Simulation summary

formula, symmetry, case, method, cell volume per atom [Å³ per atom], measured
bcc In, -, -, PBE+D3, 27.0, In (I4/mmm): volume = 26.02 Å³/atom (diffraction)
ScPb2NbO6, Amm2, -1% biaxial strain in the (001) plane, r²SCAN, 13.8, -
1T-TiSe2, P-3m1, at 2 GPa, r²SCAN+rVV10, 20.9, TiSe2 (P-3m1) at ambient pressure: volume = 21.60 Å³/atom (diffraction)
Au2O3I, R-3m, at 8 GPa, PET-OMAD-S (machine-learned potential), 15.3, -
tetragonal ordered In0.5Ga0.5N, P-4m2, "ε_[100] = +2%, uniaxial", GFN1-xTB (tight binding), 14.9, -
trigonal Co2AuCu3Sn6, P312, "ε_[11-20] = +2.4%, uniaxial", MACE-MPA-0 (machine-learned potential), 19.4, -
Si3Ge5, Pm, -, GGA-PBEsol, 21.8, -
trigonal MgSiAs2, P3m1, -, DFT-LDA, 23.5, -
hexagonal NbTi3O8, P6_3mc, -, GGA-PBEsol, 11.6, -
trigonal ScGa3Al2N6, P3m1, -, PET-OMat-S (machine-learned potential), 11.8, -
Si2GeSn, R3m, +1.6% uniaxial strain along [1-100], rSCAN, 24.6, -
Ni3Fe, Pmmn, +2% biaxial strain in the (001) plane, EAM (force field), 10.8, unstrained Ni3Fe (Pm-3m): volume = 11.14 Å³/atom (diffraction)